Task: estimate the r2SCAN result for Nb4Au3 (space group P6/mmm).
Answer: volume 17.8 Å³/atom

Task: estimate the PBEsol result for LiScTe<sub>2</sub> (space group #166).
Answer: elastic constant C13 21.95 GPa, elastic constant C33 59.56 GPa, elastic constant C44 22.04 GPa, Poisson's ratio (Hill average) 0.239, longitudinal speed of sound in a polycrystal 3.745 km/s and transverse speed of sound in a polycrystal 2.192 km/s

Task: estimate the BEEF-vdW result for LaFBr<sub>2</sub> (space group #194).
Answer: lowest optical phonon at the zone centre (negative if imaginary) 15.23 cm⁻¹

Q: What does r2SCAN+rVV10 give for ZnLaNi2As2 (space group P-3m1)?
A: The volume is 16.7 Å³/atom.

Task: estimate the MACE-MPA-0 (machine-learned potential) result for Cd<sub>3</sub>HgSb<sub>4</sub>As<sub>4</sub> (space group #160).
Answer: volume 27.7 Å³/atom

Q: What does MACE-MPA-0 (machine-learned potential) give for AlRh2Si (space group P4/mmm)?
A: The shear modulus (Hill average) is 65.14 GPa, the Young's modulus (Hill average) is 177.3 GPa, the elastic constant C11 is 375.0 GPa, the elastic constant C12 is 144.6 GPa, the elastic constant C13 is 194.6 GPa and the elastic constant C33 is 200.5 GPa.

Task: estimate the MS-B86bl result for Si<sub>4</sub>C<sub>3</sub>Ge (space group #25) (+2% biaxial strain in the (001) plane) (remark: doubtful).
Answer: energy relative to the unstrained cell 9.217 meV/atom

In experiments on unstrained InP (F-43m), the volume is 25.27 Å³/atom (diffraction).
Task: estimate the PBEsol result for wurtzite indium phosphide (space group #186) (+0.75% uniaxial strain along [1-100]).
Answer: volume 25.5 Å³/atom